Computed values

ordered Ga0.5Al1.5NP [Pm], +4.5% uniaxial strain along [001], other dimensions held / evGW@r2SCAN / computed direct gap E_g,dir: 2.033 eV
Re2MoS5Te [Cm] / revTPSS / density of states within about 0.4 eV of the Fermi energy: 0.436 states/eV per atom
Li2BeSiSe4 [I-4] / r2SCAN+D3(BJ) (remark: doubtful: it includes the strain energy of another functional's geometry) / ΔH_f: -1.00 eV atom⁻¹
AgCu [P4/mmm] / EAM (force field) / elastic stiffness constant C44: 56.21 GPa / isotropic Poisson ratio (VRH): 0.369 / polycrystalline P-wave velocity: 4.118 km s⁻¹ / transverse sound velocity v_t of the polycrystalline aggregate: 1.877 km s⁻¹ / θ_D from the mean sound velocity: 255.9 K
Bi3AsO4F4 [P1] / DD-RSH-CAM / computed direct gap E_g,dir: 5.771 eV
ordered Mg0.5Cd0.25Zn0.25Te [Cm] / BEEF-vdW / ΔH_f: -0.66 eV atom⁻¹
TaGe2 [P4/nmm] / mBEEF / volume: 16.4 A^3/atom [lab value: TaGe2 (P6222): volume 15.79 Å³/atom (diffraction)]
AuGeBi [P3m1] / HSE06 / density of states within about 0.4 eV of the Fermi energy: 0.393 states/eV per atom